{"formula": "ZrHf2Ru3", "sg": "P4/mmm", "xc": "DFT-PBEsol", "V/N [Å³/atom]": 16.6}
{"formula": "Mg₃Ir₂RuIn₃", "sg": "P6̄2m, #189", "xc": "DFT (LDA)", "V/N [Å³/atom]": 16.9}
{"formula": "CaTiPt₂Sn", "sg": "I4̄m2, #119", "xc": "optB86b-vdW", "V/N [Å³/atom]": 20.6}
{"formula": "La2Co4Bi3As", "sg": "Amm2", "xc": "DFT-r2SCAN", "V/N [Å³/atom]": 21.9}
{"formula": "Y₂BiO₂", "sg": "I4/mmm, #139", "xc": "mBEEF", "V/N [Å³/atom]": 20.3}
{"formula": "zinc blende GaN", "case": "under uniaxial strain of -1.5% in the [111] direction", "xc": "PET-OMat-S (machine-learned potential)", "V/N [Å³/atom]": 11.6, "measured": "unstrained GaN (P63mc): volume 11.52 Å³/atom (diffraction)"}
{"formula": "PtSnSe₄", "sg": "C2/m, #12", "xc": "rVV10", "V/N [Å³/atom]": 24.6}
{"formula": "LaO", "sg": "Fm-3m", "xc": "PET-OMAD-S (machine-learned potential)", "V/N [Å³/atom]": 16.9}